DFT (r2SCAN) run on β-strontium disilicide (I4_1/amd, #141), +1.2% axial strain in the [001] direction finished: volume per atom = 23 Å³/atom [experiment: unstrained SrSi2 (I41/amd): volume = 22.63 Å³/atom (diffraction)]
DFT (LDA) run on rhombohedral indium(II) selenide, -1% axial strain in the [0001] direction finished: volume per atom = 27 Å³/atom
DFT-PBEsol run on C7Si5 (C2) finished: volume per atom = 10 Å³/atom
DFT-PBE run on Zn2SnGeO6 (R3), -0.75% biaxial strain in the (0001) plane finished: volume per atom = 11 Å³/atom
DFT-PBEsol run on monoclinic HgBe5Te6 (Cm, #8) finished: volume per atom = 24 Å³/atom
DFT-PBEsol run on kotulskite (palladium monotelluride) finished: volume per atom = 21 Å³/atom [experiment: volume = 21.17 Å³/atom (diffraction)]
MACE-MPA-0 (machine-learned potential) run on hexagonal NiCu (P-6m2, #187) finished: volume per atom = 11 Å³/atom
DFT (r2SCAN) run on ZrCrN2 (P4/mmm) finished: volume per atom = 11 Å³/atom